Simulation summary

## stannite-type ZnCu₂GeS₄, neutral Ge vacancy defect (Vac_Ge), 32-site supercell, all Δμ = 0 relative to the elemental phases
PBEsol results
formation energy: 3.3 eV

## Al₈Mn₄Zr (space group I4/mmm)
PET-OMat-S (machine-learned potential) results
bulk modulus: 124 GPa

## AlCuPt₂ (space group P4/mmm), neutral Cu vacancy defect (Vac_Cu), calculated in a cell of 32 atoms
r2SCAN results
density of states within about 0.4 eV of the Fermi level: 0.261 states/eV per atom

## antifluorite Li₂Se (space group Fm-3m), Cl substitutional on Se (Cl_Se), site fraction 1/16
PBE results
substitution energy: 1.3 eV

## AlSb (space group F-43m), (110) surface, 13.1 Å film
PBE results
remark: doubtful: it includes the strain energy of another functional's geometry
surface energy: 0.5 J/m²

## ZnCl2 (space group P42/nmc)
PBE+D3(BJ) results
lattice constant a: 3.672 Å
lattice constant c: 10.61 Å
density: 3.163 g/cm³
mean distance to the nearest neighbour: 2.287 Å
mean spacing of the layers: 5.306 Å
observed: a = 3.7, c = 10.67 Å (γ), density 3.09 g/cm³ (β, calculated from lattice parameters)

## cubic PdSe₂(001) surface, 9.4 Å thick film
PBE results
surface energy: 0.2 J/m²

## InPS4 (space group I-4), Sn substituting for P, 1 in 5
PBE results
computed widest gap near the Fermi level: 2.318 eV
computed gap between filled and empty levels: 0.000 eV
observed: undoped InPS4 (I-4): band gap 3.44 eV

## GaAl3P2Sb2 (space group P-4m2)
PBE results
lattice constant a: 4.153 Å
lattice constant c: 11.64 Å

## AlGaSb₂(11-20) surface (space group R3m), 8.6 Å thick film
PBE results
remark: doubtful: it includes the strain energy of another functional's geometry
surface energy: 0.5 J/m²

## Sc2GaAlN4 (space group P3m1)
HSEsol results
computed band gap: 4.0 eV

## hexagonal La2O2S (space group P-3m1)
r2SCAN results
computed band gap: 3.4 eV